DFT results

| Crystal | Symmetry | Method | Average volume per atom [Å³ per atom] | expt. |
|---|---|---|---|---|
| CaPt4Sn | F-43m | DFT (r2SCAN) | 18.4 | - |
| AcMgO6Pu | P312 | DFT (r2SCAN) | 15.0 | - |
| AsCoSc | P2_1/m | DFT (r2SCAN) | 15.1 | - |
| Br7Ga3Hf | Cm | r²SCAN+rVV10 | 30.9 | - |
| B2MoO9Pr2 | P-1 | DFT (r2SCAN) | 12.9 | volume 12.74 Å³/atom (291 K, diffraction) |
| Ag3Bi2GeTe6 | C2/m | r²SCAN+rVV10 | 27.7 | - |
| GaMn8Ti3 | Cm | DFT (r2SCAN) | 14.1 | - |
| Al2CrS4 | I-4 | DFT (r2SCAN) | 21.9 | - |
| SrAg2SnSe2S2 | C2 | r²SCAN+rVV10 | 24.9 | - |
| CuMnSSe | R3m | DFT (r2SCAN) | 20.6 | - |
| La2Cu2AsO2Se | P4mm | DFT (r2SCAN) | 18.3 | - |
| O2PdRb3 | Pnnm | r²SCAN+rVV10 | 24.4 | - |